scandium iridium bismuth oxide Sc2IrBiO8 (No. 65) | BLYP (remark: not the ground state; doubtful: the moment doesn't fit the electron count, so bands are partly filled on this k-mesh) | max. atomic spin moment m_s: 0.989 Bohr magnetons
cesium sodium chromium fluoride Cs2NaCrF6 (No. 225), (110) facet, 6.1 Å film | GGA-PBEsol | max. atomic spin moment m_s: 2.454 Bohr magnetons
PbMn2Cl6 (P-31m) | HSE06 | max. atomic spin moment m_s: 4.627 Bohr magnetons
Eu-In compound EuIn4, (110)-oriented film, about 9 Å thick, with Mg for the outermost In | r2SCAN+SOC | max. atomic spin moment m_s: 6.580 Bohr magnetons | maximum absolute local orbital moment: 0.208 Bohr magnetons
hexagonal CsVCl3 (P63/mmc) | HISS (remark: not the ground state) | max. atomic spin moment m_s: 2.665 Bohr magnetons [experiment: ordered moment = 1.97 μB (for V, neutron diffraction)]
CuWO3F2 (No. 11), Ag-for-Cu substitution, 1 in 4 | r²SCAN | max. atomic spin moment m_s: 0.774 Bohr magnetons
Sc8Cu8PO15 (No. 156) | GGA-PBEsol | max. atomic spin moment m_s: 0.208 Bohr magnetons
cesium indium vanadium chloride CsInVCl6 (No. 149), (11-20) facet, 13.0 Å film | LDA (remark: not the ground state) | max. atomic spin moment m_s: 2.400 Bohr magnetons